Calculated properties

We ran DFT (LDA) on a sheet of WSeS (C2/m) (3 layers) and found that its E_vac − E_CBM is 4.2 eV.
When a 2D form of rhombohedral BiSbSeTe₂ (No. 160) (number of layers: 2) is calculated with DFT-HSE06 (remark: doubtful), the E_vac − E_CBM is 4.4 eV.
When a (112̄0) slab of rhombohedral MgO₂Zn (No. 160) (d_slab = 4.8 Å) is calculated with DFT (LDA), the E_vac − E_CBM is 3.8 eV.
We ran DFT-PBE on a (112̄0) slab of trigonal Ga₂NP (No. 156) (d_slab = 5.3 Å) and found that its E_vac − E_CBM is 4.3 eV.
We ran HSE06@PBE on neutral Te_As in a sheet of As₂Te₃ (calculated in a cell of 30 atoms) (remark: doubtful) and found that its E_vac − E_CBM is 3.8 eV.
When a (010) slab of monoclinic AsIn₂Sb (No. 8) (d_slab = 6.7 Å) is calculated with DFT-PBEsol, the E_vac − E_CBM is 4.5 eV.
We ran HSE06@PBE on a 2D form of 2H-Te₂W (No. 194) (1 monolayer) and found that its E_vac − E_CBM is 3.1 eV.
We ran DFT (LDA) on a 2D form of monoclinic MoSe₂Te₂W (No. 6) (number of layers: 3) (remark: doubtful) and found that its E_vac − E_CBM is 4.1 eV.
When the (110) surface of 3C-SiC (F-43m) (9.3 Å film, hydrogen-capped) is calculated with PBE+D3, the E_vac − E_CBM is 3.1 eV.
We ran PBE0@PBE on a 2D form of trigonal GaInSe₂ (No. 156) (1 monolayer) (remark: doubtful) and found that its E_vac − E_CBM is 3.8 eV.
We ran PBE+D4 on a 2D form of rhombohedral Sb₂Se₃ (1 monolayer) and found that its E_vac − E_CBM is 4.8 eV. When Sb2Se3 (Pnma) is measured, the electron affinity is 4.15 eV.
We ran r2SCAN+rVV10 on a (001) slab of monoclinic HfO₆Sr₂Zr (No. 14) (d_slab = 11.7 Å) and found that its E_vac − E_CBM is 1.9 eV.
When a 2D form of CdCl₂ is calculated with DFT (LDA), the E_vac − E_CBM is 4.4 eV.
We ran PBEsol+D3 on a (112̄0) slab of rhombohedral GaInS₃ (No. 161) (d_slab = 6.4 Å) and found that its E_vac − E_CBM is 4.9 eV.
When a 2D form of α-SeSn (No. 62) (1 monolayer) is calculated with DFT-HSE06 (remark: doubtful: the k-points may have missed a band edge, or a crossing of bands), the E_vac − E_CBM is 3.2 eV. Experimentally, SeSn (orthorhombic (GeS-type, Pnma)) has an electron affinity of 4.03 eV ((100) face, photoemission plus optical absorption).
We ran DFT (LDA) on a (112̄0) slab of trigonal CdMgSTe (No. 156) (d_slab = 8.6 Å) and found that its E_vac − E_CBM is 4.3 eV.